InCsO2 (P63/mmc, no. 194); GGA-PBEsol; cell length a: 3.416 Å; c lattice constant: 13.22 Å; ρ_calc: 6.950 g cm⁻³; average nearest-neighbour interatomic distance: 2.433 Å; shortest Cs–neighbor distance in the first coordination shell: 2.962 Å; largest Cs–ligand distance in the first coordination shell: 2.962 Å
SbVO3F (P21/c); PBE+U; calculated gap between occupied and unoccupied bands at the sampled k-points (may overestimate the band gap, reported as 0 below 0.1 eV): 2.32 eV
YSc2In2N5 (I4/mmm); PET-OMAD-S (machine-learned potential); volume: 12.4 A^3/atom
NbInBa4O8 (C2/m, no. 12), at a pressure of 3 GPa; r2SCAN meta-GGA; largest In–ligand distance in the first coordination shell: 2.196 Å; volumetric strain: -2.534 %
Ni2Co2RuFe (Pm, no. 6); GGA-PBE; cell length a: 4.405 Å; b-axis length: 2.538 Å; c lattice constant: 6.216 Å; ρ_calc: 9.372 g cm⁻³; average nearest-neighbour interatomic distance: 2.507 Å; conventional unit cell angle β: 90.02 deg
Ag; GGA-PBE; cell length a: 4.147 Å; ρ_calc: 10.04 g cm⁻³; average nearest-neighbour interatomic distance: 2.933 Å [experiment: a = 4.09 Å (fcc, in calcined multiphase oxide composite powder, XRD Rietveld refinement), density 10.4 g/cm³ (298 K)]
Cd2Sn2S3Te (Pmmm); DFT-LDA; calculated band gap E_g: 0.00 eV
InAl3O6 (Cm); GGA-PBEsol; hole effective mass m_h* harmonically averaged over directions: 5.491 m_0
Bi3Li2NaS6 (C2/m, no. 12); GGA-PBE (remark: doubtful); hole effective mass m_h* harmonically averaged over directions: 1.412 m_0
MnLa3O6 (Cmc21, no. 36); PBE+U; volume: 16.2 A^3/atom
SnZr2WTe8 (Pm, no. 6), at a pressure of 4 GPa; DFT-LDA; mean density of states in a window of roughly ±0.4 eV centred on E_F: 0.490 states/eV per atom
Bi4Cr2CaSr (P4mm, no. 99); GGA-PBE (remark: not the ground state); calculated band gap E_g: 0.00 eV
Fe2Ni5 (R-3m), -0.75% biaxial strain in the (11-20) plane; EAM (force field); volume: 10.8 A^3/atom
AuNiSi4 (P4/mmm, no. 123), at a pressure of 3 GPa; GGA-PBE; volume: 15.5 A^3/atom
ordered Ge0.5Si0.5O2 (C2, no. 5), -0.5% strain applied along the [001] axis; DFT-LDA; calculated lowest direct band-gap energy E_dir: 4.040 eV
ordered In0.5Ga0.5S (P-6m2, no. 187); PBE+D3(BJ) (remark: without LO-TO splitting); highest optical phonon frequency at Γ: 332 cm^-1
ordered Sn0.5Si0.5O2 (I41md, no. 109); SevenNet-0 (machine-learned potential); ΔE_f: -2.02 eV atom⁻¹
α-LiAlO2 (R-3m), +1.5% biaxial strain in the (0001) plane, other dimensions held; PBE+D4; hole effective mass m_h* harmonically averaged over directions: 1.767 m_0; energy relative to the unstrained structure: 5.435 meV/atom; ⟨σ_∥⟩ (tension positive): 6.973 GPa
SnSSe (R3m, no. 160); optB88-vdW; volume: 24.4 A^3/atom
InSc2GaN4 (I4/mmm, no. 139); GGA-PBEsol; wavenumber of the lowest-lying optical phonon at the Brillouin zone centre (negative if imaginary): -39.02 cm^-1
rutile NiF2 (P42/mnm), -0.8% biaxial strain in the (001) plane; r2SCAN meta-GGA; volume: 10.9 A^3/atom [experiment: unstrained NiF2 (P42/mnm): volume 11.11 Å³/atom (diffraction)]
ordered Mg0.25Zn0.75Se (P3m1, no. 156), under biaxial strain of +3% in the (0001) plane; PBEsol+D3(BJ); energy relative to the unstrained structure: 13.49 meV/atom; ⟨σ_∥⟩ (tension positive): 2.995 GPa
MgTe (F-43m); r2SCAN+D3(BJ); calculated band gap E_g: 3.20 eV [experiment: band gap 3.5 eV (quoted in the Experimental column of Table 1)]
wurtzite Si0.5Ge0.5, -2.25% strain applied along the [1-100] axis; PW91; energy relative to the unstrained structure: 5.220 meV/atom; uniaxial stress (tension positive): -3.356 GPa